formula; space group; case; measured; method; result
BaCF; #12; applied [100]–[010] shear of +3%; -; HSE06+BSE; "binding energy E_bind of the lowest momentum-direct exciton 1.306 eV; index of refraction at 589 nm (excitons included) 1.830"
MnB; Cmcm; +1.6% biaxial strain in the (010) plane, other dimensions held; unstrained MnB (Cmcm): saturation moment per atom 0.77 μB (10 K, vibrating-sample magnetometry); HSE06 hybrid DFT; magnetization M 1.29 Bohr magnetons per atom
Ta2Ir; #139; uniaxial [001] strain of +2%; -; r2SCAN meta-GGA; mean strain normal to the load axis -0.744 %
WReS2Se2; P3m1; -; -; r2SCAN meta-GGA; density of electronic states g(E) within roughly 0.2 eV on either side of the Fermi level 0.612 states/eV per atom
WSSe; R3m; -; -; rVV10; compression modulus 55 GPa
Na2TiF6; #162; -; -; r2SCAN meta-GGA; E_f -3.43 eV/atom
CuHfF6; #148; -; -; PET-OMat-S (machine-learned potential); atomic volume 15.1 Å³/atom
C4H10N4Se2; #14; -; -; HSE06+D3; conduction-band effective mass 0.99 mₑ
CoNi5; #65; -; -; EAM (force field); atomic volume 10.9 Å³/atom
ZrFe4Al8; I4/mmm; at 5 GPa; -; MACE-MPA-0 (machine-learned potential); "C44 73.50 GPa; Poisson's ratio (Hill) 0.252; vL (polycrystal) 7.399 km/s; vt (polycrystal) 4.260 km/s; elastic-constant Debye temperature TD 589.5 K"
Cd5SSeTe3; #160; -; -; r2SCAN meta-GGA; calculated smallest direct gap 0.568 eV
FeOBr; #13; -; -; r²SCAN+rVV10; maximum local spin moment 3.839 μ_B
Cs2Ag2HfSe4; #21; -; -; r2SCAN meta-GGA; atomic volume 32.2 Å³/atom
Pb5Ge4Si7; Pm; -; -; DFT (PBEsol); density of electronic states g(E) within roughly 0.4 eV on either side of the Fermi level 0.233 states/eV per atom
Hf3S5Te; #156; -; -; r²SCAN+rVV10; "lattice parameter a 3.672 angstrom; c 18.17 angstrom; mass density 6.444 g/cm^3; average distance from each atom to its closest neighbor 2.575 angstrom"
ScGaB2O6; #148; -; -; DFT (PBEsol); atomic volume 9.3 Å³/atom